InGaPAs (P$\bar{4}$m2) (-3.6% biaxial strain in (110), no Poisson relaxation) was studied in GGA-PBE, where its lowest q = 0 optical phonon frequency ν$_{opt}$ (minus sign if imaginary) equals 45.58 cm⁻¹.
Within SevenNet-l3i5 (machine-learned potential), CoPtGe$_{2}$Si$_{2}$ (R$\bar{3}$m) is found to have a lowest q = 0 optical phonon frequency ν$_{opt}$ (minus sign if imaginary) of 63.09 cm⁻¹.
Within GGA-PBEsol, alpha-PbO2-type SnO$_{2}$ is found to have a lowest q = 0 optical phonon frequency ν$_{opt}$ (minus sign if imaginary) of 135.5 cm⁻¹.
PtNiCu2 (C2/m) (at 4.5 GPa) was studied in PET-OMat-S (machine-learned potential), where its lowest q = 0 optical phonon frequency ν$_{opt}$ (minus sign if imaginary) equals 110.0 cm⁻¹.
Cd$_{2}$ZnS$_{2}$Se (I$\bar{4}$m2) (+0.5% (001) biaxial strain) was studied in GGA-PBEsol, where its lowest q = 0 optical phonon frequency ν$_{opt}$ (minus sign if imaginary) equals 41.73 cm⁻¹.
Co$_{2}$NiPt (I4/mmm) was studied in SevenNet-0 (machine-learned potential), where its lowest q = 0 optical phonon frequency ν$_{opt}$ (minus sign if imaginary) equals 121.6 cm⁻¹.
Within PET-MAD-S 1.6 (machine-learned potential), MgCdHgS$_{3}$ (P3m1) is found to have a lowest q = 0 optical phonon frequency ν$_{opt}$ (minus sign if imaginary) of 27.50 cm⁻¹.
Within PBE+D3(BJ), BaI$_{2}$ (P$\bar{3}$m1) is found to have a lowest q = 0 optical phonon frequency ν$_{opt}$ (minus sign if imaginary) of 69.43 cm⁻¹, an average high-frequency dielectric constant of 3.504, a n$_{avg}$ (long-wavelength limit, mean over directions) of 1.872 and a birefringence (n$_{e}$ − n$_{o}$) of -0.085.
ceria (CeO$_{2}$) (Fm$\bar{3}$m) was studied in GGA-PBE, where its lowest q = 0 optical phonon frequency ν$_{opt}$ (minus sign if imaginary) equals 256.4 cm⁻¹, its average high-frequency dielectric constant equals 7.954, its n$_{avg}$ (long-wavelength limit, mean over directions) equals 2.820 and its birefringence (n$_{e}$ − n$_{o}$) equals 0.000. When it is measured, the electronic permittivity is 5.31 (single crystal, transmissivity and reflectivity) and the refractive index is 2.42 (at 589 nm).
Sn2PbSi (P-4m2) was studied in GGA-PBEsol, where its lowest q = 0 optical phonon frequency ν$_{opt}$ (minus sign if imaginary) equals 31.08 cm⁻¹.
Within SevenNet-l3i5 (machine-learned potential), SbAs (R3m) (shear strain of +4.5% between the [11$\bar{2}$0] and [0001] directions) is found to have a lowest q = 0 optical phonon frequency ν$_{opt}$ (minus sign if imaginary) of 124.6 cm⁻¹.
hexagonal-diamond Ge (P63/mmc) (+4.5% shear strain between [1-100] and [0001]) was studied in GGA-PBE, where its lowest q = 0 optical phonon frequency ν$_{opt}$ (minus sign if imaginary) equals 51.76 cm⁻¹.
Within r²SCAN, SnGeSSe (R3m) is found to have a lowest q = 0 optical phonon frequency ν$_{opt}$ (minus sign if imaginary) of 57.29 cm⁻¹.
Within PET-MAD-S 1.6 (machine-learned potential), Mo$_{6}$AlGe (Pm$\bar{3}$) is found to have a lowest q = 0 optical phonon frequency ν$_{opt}$ (minus sign if imaginary) of 141.5 cm⁻¹.
Within PET-OMat-S (machine-learned potential), CsPbCl3 (Pm-3m) (on the lattice of CsPbBr3) is found to have a lowest q = 0 optical phonon frequency ν$_{opt}$ (minus sign if imaginary) of -80.88 cm⁻¹.
SrAs$_{2}$O$_{6}$ (P$\bar{3}$1m) (at p = 4 GPa) was studied in LDA, where its lowest q = 0 optical phonon frequency ν$_{opt}$ (minus sign if imaginary) equals 147.0 cm⁻¹.
BaAl$_{2}$SnO$_{6}$ (Imm2) was studied in SevenNet-0 (machine-learned potential), where its lowest q = 0 optical phonon frequency ν$_{opt}$ (minus sign if imaginary) equals -109.1 cm⁻¹.
Within GGA-PBE, In$_{4}$GaAs$_{2}$Bi$_{3}$ (I$\bar{4}$m2) (remark: doubtful: differences from other cells or methods may come from unequal k-meshes, smearings or other settings) is found to have a lowest q = 0 optical phonon frequency ν$_{opt}$ (minus sign if imaginary) of 18.39 cm⁻¹.
Ga$_{2}$PAs (P3m1) was studied in GGA-PBEsol, where its lowest q = 0 optical phonon frequency ν$_{opt}$ (minus sign if imaginary) equals 61.80 cm⁻¹.
Within GGA-PBEsol, Sc$_{2}$ZnSn (P4/mmm) is found to have a lowest q = 0 optical phonon frequency ν$_{opt}$ (minus sign if imaginary) of 109.4 cm⁻¹.
Within PET-OMat-S (machine-learned potential), BaSrHf₂O₆ (Fm-3m) is found to have a lowest q = 0 optical phonon frequency ν$_{opt}$ (minus sign if imaginary) of -110.3 cm⁻¹.
Within GGA-PBEsol, Zn$_{2}$SeTe (P3m1) is found to have a lowest q = 0 optical phonon frequency ν$_{opt}$ (minus sign if imaginary) of 41.43 cm⁻¹.
HfZrGe$_{2}$O$_{8}$ (I$\bar{4}$m2) was studied in SevenNet-0+D3(BJ) (machine-learned potential), where its lowest q = 0 optical phonon frequency ν$_{opt}$ (minus sign if imaginary) equals 93.75 cm⁻¹.
GeSi7 (P-43m) (-2.4% biaxial strain in the (001) plane) was studied in LDA, where its lowest q = 0 optical phonon frequency ν$_{opt}$ (minus sign if imaginary) equals 87.45 cm⁻¹.
anatase TiO$_{2}$ (I4$_{1}$/amd) (-3% biaxial strain in (110), no Poisson relaxation) was studied in PET-OMat-S (machine-learned potential), where its lowest q = 0 optical phonon frequency ν$_{opt}$ (minus sign if imaginary) equals 142.1 cm⁻¹.
TaSi$_{3}$C$_{2}$Ge$_{2}$ (Pm) was studied in PET-OMat-S (machine-learned potential), where its lowest q = 0 optical phonon frequency ν$_{opt}$ (minus sign if imaginary) equals 40.27 cm⁻¹.
PtCu2 (P-3m1) (+1% biaxial strain in the (0001) plane) was studied in PET-MAD-S 1.6 (machine-learned potential), where its lowest q = 0 optical phonon frequency ν$_{opt}$ (minus sign if imaginary) equals 85.69 cm⁻¹.
Within MACE-MPA-0 (machine-learned potential), Ti$_{2}$MoN$_{3}$ (Immm) is found to have a lowest q = 0 optical phonon frequency ν$_{opt}$ (minus sign if imaginary) of -33.37 cm⁻¹.
CsPbBr$_{2}$Cl (P4/mmm) was studied in LDA, where its lowest q = 0 optical phonon frequency ν$_{opt}$ (minus sign if imaginary) equals -46.31 cm⁻¹.
Within Tersoff (force field), Ge$_{5}$Si (P3m1) (+2.25% (11$\bar{2}$0) biaxial strain) is found to have a lowest q = 0 optical phonon frequency ν$_{opt}$ (minus sign if imaginary) of 93.12 cm⁻¹.
GeCO$_{4}$ (F$\bar{4}$3m) was studied in GGA-PBE, where its lowest q = 0 optical phonon frequency ν$_{opt}$ (minus sign if imaginary) equals -265.7 cm⁻¹, its average high-frequency dielectric constant equals 2.632, its n$_{avg}$ (long-wavelength limit, mean over directions) equals 1.622 and its birefringence (n$_{e}$ − n$_{o}$) equals 0.000.
GaAlNBi (Pmm2) was studied in GGA-PBEsol, where its lowest q = 0 optical phonon frequency ν$_{opt}$ (minus sign if imaginary) equals 68.79 cm⁻¹.